| Crystal | Space group | Case | Method | Remark | Result | measured |
|---|---|---|---|---|---|---|
| NbNiSi | F-43m, no. 216 | - | PET-OMat-S (machine-learned potential) | without LO-TO splitting | top optical phonon 297 cm-1 | - |
| Hf2WTiO8 | Pm, no. 6 | -1.6% equibiaxial strain in (001) | revPBE | - | density of states within about 0.4 eV of the Fermi level 0.325 states/eV per atom; spin polarisation near the Fermi level 30.73 %; largest spin moment on one atom 0.374 μB | - |
| Ga3AsP2O12 | C2 | +0.8% biaxial strain in the (001) plane | r2SCAN | - | volume 13.3 Å³/atom | - |
| CdSnSeTe | Pmm2 | - | LDA | - | lowest optical phonon at the zone centre (negative if imaginary) 42.50 cm⁻¹ | - |
| MgCdF4 | Cmmm, no. 65 | +3% equibiaxial strain in (010) | HSE06 | - | theoretical smallest direct gap 6.428 eV | - |
| WMoS4 | Cm | - | r2SCAN+D3(BJ) | - | shortest distance from Mo to its first shell of neighbours 2.399 Å; longest distance from Mo to its first shell of neighbours 2.410 Å | - |
| Ge3C5 | Cm, no. 8 | 1.5 GPa | PBE0@PBE | doubtful: the step to a band edge, which was taken from another method's bands, may not hold here | theoretical band gap 1.44 eV | - |
| TiW3 | Ama2 | - | PBE+SOC | - | volume 16.2 Å³/atom | - |
| In2PAs | Ima2, no. 46 | - | PET-OMAD-S (machine-learned potential) | - | longitudinal speed of sound in a polycrystal 4.308 km/s; transverse speed of sound in a polycrystal 2.327 km/s; elastic Debye temperature 258.4 K | - |
| SnSi6Ge7 | R3, no. 146 | +1.6% equibiaxial strain in (0001) | PBEsol | - | strain normal to the (0001) plane -0.648 % | - |
| Pt2Pd2SiGe3 | Pm, no. 6 | - | r2SCAN | - | density of states within about 0.2 eV of the Fermi level 0.262 states/eV per atom | - |
| cubic Laves phase MgCu2 | - | (111) plane strained biaxially by -2.25%, remaining dimensions unchanged | PBEsol | - | density of states within about 0.2 eV of the Fermi level 0.403 states/eV per atom; mean in-plane stress, positive in tension -6.362 GPa | - |
| CsKCl2 | R-3m, no. 166 | +0.5% equibiaxial strain in (0001) | MS2 | - | energy relative to the unstrained cell 0.005 meV/atom; mean in-plane stress, positive in tension 0.102 GPa | - |
| TiZr2Se6 | R-3, no. 148 | - | rev-vdW-DF2 | - | energy of formation -1.28 eV/atom | - |
| AgCuAu | I4mm | on the lattice of AgCuIn | MS2 | - | theoretical band gap 0.00 eV | - |
| cubic calcium ruthenium trioxide | - | - | RPBE | - | volume 12.4 Å³/atom | CaRuO3 (Pnma): volume = 11.29 Å³/atom (diffraction) |